DFT results

HSE06 hybrid DFT run on FePSe (space group P21/c), -1.5% uniaxial strain along [001] finished: calculated direct band gap = 1.437 eV, harmonic mean of the directional hole effective masses = 1.330 mₑ, total energy per atom referenced to zero strain = 3.814 meV per atom, uniaxial stress (tension positive) = -5.720 GPa
MACE-MPA-0 (machine-learned potential) run on Cs2MnBr4 (space group I4/mmm) (remark: not the ground state; without LO-TO splitting) finished: highest-frequency Γ mode without LO–TO splitting = 144 cm-1
rVV10 run on C3S8 (space group P-1) finished: volume = 20.4 Å3/atom; vs observed: volume 20.98 Å³/atom (diffraction)
r2SCAN meta-GGA run on VCu3 (space group P4/mmm) finished: cell length a = 2.506 Å, lattice parameter c = 7.553 Å, mass density = 8.454 g cm⁻³, mean nearest-neighbor separation = 2.506 Å, smallest separation between any copper atom and another atom = 2.506 Å
r2SCAN meta-GGA run on pyrite-type PdSe2, +5.4% shear strain between [110] and [001] finished: mean nearest-neighbor separation = 2.460 Å, minimum first-shell coordination distance d_min of Pd = 2.579 Å, distance from Pd to its farthest first-shell neighbor = 2.664 Å
DFT (PBEsol) run on Mo3GaC2 (space group P63/mmc), on the lattice of Nb3GaC2 finished: density of electronic states g(E) within roughly 0.4 eV on either side of the Fermi level = 0.700 states/eV per atom
CHGNet 0.3.0 (machine-learned potential) run on BaLaNiBiO6 (space group Cm) finished: lowest optical phonon frequency at Γ (imaginary shown as negative) = -133.8 cm-1
BEEF-vdW run on CsCoC4O4 (space group I-4) (remark: doubtful: it includes the strain energy of another functional's geometry) finished: formation energy from the elements = -0.96 eV per atom
r2SCAN meta-GGA run on K2I3BrF2 (space group I4mm) finished: harmonic mean of the directional hole effective masses = 1.078 mₑ, c11 = 16.64 GPa, c12 = 17.06 GPa, c13 = 5.33 GPa, c33 = 72.84 GPa
HSE06+D3(BJ) run on C34H24Te2 (space group C2/c) finished: calculated E_gap = 0.98 eV
DFT (PBEsol) run on Cs2Rb2KCuSb2 (space group R-3m) finished: harmonic mean of the directional hole effective masses = 1.440 mₑ
HSE06+D3 run on BiAs5Se6Te3 (space group P3m1) finished: calculated E_gap = 0.65 eV
r2SCAN meta-GGA run on Ga7N3Sb2As2 (space group P1) finished: median optical transition energy = 3.754 eV
PET-OMat-S (machine-learned potential) run on Hf4CoCu3 (space group Pmm2) (remark: without LO-TO splitting) finished: highest-frequency Γ mode without LO–TO splitting = 214 cm-1
N12 run on SrInAlS4 (space group P4/nbm) finished: calculated direct band gap = 2.603 eV
TASK run on MgPbZnSe3 (space group P63mc), at 6 GPa finished: calculated E_gap = 1.94 eV